| Formula | Space group | Case | measured | Theory | Computed smallest direct gap [eV] |
|---|---|---|---|---|---|
| ScInO3 | R32 | - | - | DFT (PBE) | 2.806 |
| InGaS3 | R3c | +3% biaxial strain in the (0001) plane | unstrained InGaS3 (P61): band gap 2.73 eV (imaging spectroscopic ellipsometry) | SCAN | 0.628 |
| Y2NBr3 | Ibam | under an applied pressure of 3 GPa | - | HSE06@PBE | 4.320 |
| WMoSe4 | - | sheet, uniaxial strain of +2.25% in the sheet plane, transverse to the shortest primitive vector | - | SCAN | 1.471 |